{"formula": "orthorhombic SrPbGeSe4", "sg": "Ama2", "xc": "r²SCAN+rVV10", "E_f [eV per atom]": -1.02}
{"formula": "tetragonal Mo2NH", "sg": "I41/amd", "xc": "DFT-PBEsol", "E_f [eV per atom]": -0.33}
{"formula": "CrB-type HfAl", "sg": "Cmcm", "experiment": "formation enthalpy -79.79 kJ/mol (direct synthesis calorimetry)", "xc": "DFT-r2SCAN", "E_f [eV per atom]": -0.45}
{"formula": "orthorhombic tungsten ditelluride", "experiment": "formation enthalpy -38 kJ/mol (single crystal, 298.15 K, fluorine combustion calorimetry)", "xc": "r²SCAN+rVV10", "E_f [eV per atom]": -0.12}
{"formula": "orthorhombic copper(II) sulfide", "sg": "Amm2", "experiment": "CuS (P63/mmc): formation enthalpy -53.1 kJ/mol (298 K)", "xc": "DFT-PBEsol", "E_f [eV per atom]": -0.23}
{"formula": "CsCa(N3)Cl2", "sg": "Pnma", "xc": "DFT-r2SCAN", "E_f [eV per atom]": -1.34}
{"formula": "rhombohedral K4H2Cl", "sg": "R-3m", "xc": "r²SCAN+rVV10", "E_f [eV per atom]": -0.79}
{"formula": "double perovskite Cs2BiCuCl6", "xc": "r²SCAN+rVV10", "E_f [eV per atom]": -1.63}
{"formula": "cubic Li2AgGa", "sg": "F-43m", "xc": "DFT-r2SCAN", "E_f [eV per atom]": -0.29}
{"formula": "In2AsSeBr", "sg": "Cmc21", "xc": "DFT-HSE06", "E_f [eV per atom]": -0.60}
{"formula": "rhombohedral K4ZnSb2", "sg": "R-3m", "xc": "r²SCAN+rVV10", "E_f [eV per atom]": -0.54}
{"formula": "hexagonal SrBi", "sg": "P63/mmc", "xc": "DFT-r2SCAN", "E_f [eV per atom]": -1.02}